Calculated properties

Within revPBE+D3, hexagonal Mn₃Ge in P6₃/mmc, hexagonal is found to have a volume per atom of 11.7 Å³ per atom.
LiSAF in P-31c, trigonal was studied in rVV10, where its volume per atom equals 12.9 Å³ per atom.
Within RPBE, zinc-blende copper(I) fluoride is found to have a volume per atom of 15.5 Å³ per atom.
orthorhombic BaZn₂As₂ was studied in optB86b-vdW, where its volume per atom equals 23.0 Å³ per atom. Experiment gives BaZn2As2 (Pnma) a volume of 23.19 Å³/atom (diffraction).
Within BLYP, indium niobate in P2/c, monoclinic is found to have a volume per atom of 12.8 Å³ per atom. In experiments on it, the volume is 11.96 Å³/atom (diffraction).
YNiSi₃ in Cmmm, orthorhombic was studied in LDA, where its volume per atom equals 15.6 Å³ per atom. When YNiSi3 (Amm2) is measured, the volume is 16.59 Å³/atom (diffraction).
Within vdW-DF-cx, iron aluminate spinel is found to have a volume per atom of 9.7 Å³ per atom. In experiments on FeAl2O4 (Fd-3m), the volume is 9.69 Å³/atom (diffraction).
Within revTPSS, Heusler Ru2MnSi in Fm-3m is found to have a volume per atom of 12.5 Å³ per atom.